LaHO2 (space group P21/m) by DFT (r2SCAN) -> m_h* (harmonic average over directions) 2.888 m_e
KTlCl2 (space group P-3m1) by RPBE -> m_h* (harmonic average over directions) 1.690 m_e, G_H 6.69 GPa, VRH-averaged elastic modulus E 17.53 GPa, elastic constant C11 22.60 GPa, elastic constant C12 11.83 GPa
Ga2 Li1 Pd1 (space group Fm-3m) by AM05 (remark: without LO-TO splitting) -> highest Γ-point phonon frequency 392 1/cm
Al2 Cu1 (space group Cmcm) by MACE-MPA-0 (machine-learned potential) -> volume 14.6 Å3/atom [experiment: Al2 Cu1 (I4/mcm): volume 14.96 Å³/atom (diffraction)]
willemite-II Si3N4 by DFT (PBE) -> mass per unit volume 3.406 g/cm^3, average nearest-neighbor distance 1.757 angstrom, unit-cell edge length a 6.492 angstrom, closest interatomic contact involving silicon 1.757 angstrom [experiment: Si3N4 (β, P63/m): density 3.19 g/cm³ (theoretical pore-free density)]
δ′-LiAl3 (space group Pm-3m) by DFT (PBE) (remark: without LO-TO splitting) -> highest Γ-point phonon frequency 363 1/cm
Cd1 Mn1 Te2 (space group Cm), [100]–[010] shear strain: +1.5% by DFT (PBEsol) -> average nearest-neighbor distance 2.704 angstrom, minimum first-shell distance around Cd 2.790 angstrom, maximum first-shell Cd–neighbour separation r_max 2.812 angstrom
antifluorite K2O (space group Fm-3m) by DFT (PBE) -> Voigt-Reuss-Hill Poisson ratio ν_VRH 0.303, longitudinal wave velocity of the polycrystalline aggregate 4.810 km s⁻¹, transverse acoustic velocity v_T in polycrystalline form 2.558 km s⁻¹, Debye temperature from elastic constants 302.5 K
Al1 Cu9 Ir1 Pt1 (space group Imm2), (001) plane strained biaxially by -3% by MACE-MPA-0 (machine-learned potential) -> volume 12.5 Å3/atom
Ti2MnIr (space group P4/mmm) by DFT (r2SCAN) -> mean magnitude of the group velocity on the Fermi surface 4.080 10⁵ m/s
Pd2Ge (space group P63/mmc), at 6 GPa by DFT (r2SCAN) -> electronic density of states near the Fermi level (within about 0.2 eV) 0.467 states/eV per atom
Au2GeS3 (space group Imm2) by SCAN -> electronic density of states near the Fermi level (within about 0.2 eV) 0.155 states/eV per atom, structural energy difference relative to the Cc form 46.52 meV atom⁻¹
Au1 Co1 Ni2 Si4 (space group Pm), (001) plane strained biaxially by -3% by DFT (r2SCAN) -> volume 12.6 Å3/atom
Hf5ZrCN5 (space group Cm), -0.8% uniaxial strain along [001] by DFT (r2SCAN) -> maximum first-shell Hf–neighbour separation r_max 2.318 angstrom, ⟨ε_⊥⟩ 0.208 %
HfN (space group Fm-3m), on the lattice of NbN by DFT (PBEsol) (remark: without LO-TO splitting) -> highest Γ-point phonon frequency 588 1/cm
O5 Ta2 (space group C2/m), relaxed from C2 by HSE06@PBE -> computed direct gap E_g,dir 3.943 eV [experiment: O5 Ta2 (Amm2): band gap 4.0 eV (powder, diffuse reflectance)]
TiO2-II (space group Pbcn) by DFT-LDA (remark: doubtful) -> electron effective mass 1.92 m_e [experiment: TiO2 (anatase, I41/amd): electron mass 1 m_e (smallest effective mass, slightly oxygen-deficient)]
As1 In3 P1 Sb1 (space group P3m1) by PET-OMat-S (machine-learned potential) -> volume 30.8 Å3/atom
Bi1 O3 Pb1 (space group Pm-3m) by hybrid DFT (HSE06) -> computed band gap 0.00 eV
S3 Sn1 Sr1 (space group Pnma), uniaxial strain ∥ [100]: +1.5% by DFT (PBEsol) -> computed direct gap E_g,dir 1.001 eV
CoNi3Si4 (space group R3), -2% biaxial strain in the (0001) plane by DFT (r2SCAN) -> electronic density of states near the Fermi level (within about 0.2 eV) 0.255 states/eV per atom
CuNi4GaSe8 (space group F-43m), +1.5% biaxial strain in the (110) plane, other dimensions held by DFT (PBEsol) (remark: doubtful) -> mean in-plane stress (negative in compression) 2.817 GPa
Hf1 Si4 Ti3 (space group Pmmm), (001) plane strained biaxially by +3% by DFT (r2SCAN) -> maximum first-shell Hf–neighbour separation r_max 2.917 angstrom, out-of-plane strain normal to (001) -2.604 %
Ga1 Sb1 (space group Pm-3m) by RPBE -> computed band gap 0.00 eV [experiment: Ga1 Sb1 (zinc blende, F-43m): band gap 0.73 eV (300 K, direct)]
lacunar spinel Mo4GaSe8, (001) plane strained biaxially by -0.8% by DFT (PBEsol) -> E_strain 1.375 meV atom⁻¹, mean in-plane stress (negative in compression) -1.284 GPa
Al1 Cs2 F6 Na1 (space group Fm-3m) by PBE+D3(BJ) (remark: doubtful) -> m_h* (harmonic average over directions) 5.045 m_e
Pb1 S4 Sn3 (space group R-3m), at 4.5 gigapascals by DFT (PBE) -> unit-cell edge length a 4.062 angstrom, lattice parameter c 39.83 angstrom, mass per unit volume 6.053 g/cm^3, average nearest-neighbor distance 2.863 angstrom, minimum first-shell distance around Pb 2.925 angstrom, maximum first-shell Pb–neighbour separation r_max 2.925 angstrom
La1 Lu1 O3 (space group P3m1), (0001) plane strained biaxially by +1.5% by PW91 -> E_strain 4.979 meV atom⁻¹, mean in-plane stress (negative in compression) 3.658 GPa
Ag5 Ba1 (space group P6/mmm), +1.6% biaxial strain in (0001), no Poisson relaxation by PET-OMat-S (machine-learned potential) -> E_strain 3.792 meV atom⁻¹, mean in-plane stress (negative in compression) 1.551 GPa
In3GaAs4 (space group R3m), +3.6% uniaxial strain along [0001] by DFT (PBE) -> computed band gap 0.00 eV [experiment: unstrained In3GaAs4 (alloy, F-43m): band gap 0.57 eV (13 K, photoluminescence)]
Ag1 Mn2 Zn1 (space group P4/mmm) by RPBE (remark: not the ground state) -> electronic density of states near the Fermi level (within about 0.2 eV) 0.870 states/eV per atom, mean magnitude of the group velocity on the Fermi surface 3.484 10⁵ m/s, electron spin polarization in an energy window around E_F -65.55 %, largest atomic spin magnetic moment 3.479 μ_B
Pt1 S4 Sn1, isolated sheet, under an in-plane biaxial strain of +1.2% by HSE06@PBE -> E_vac − E_CBM 4.59 eV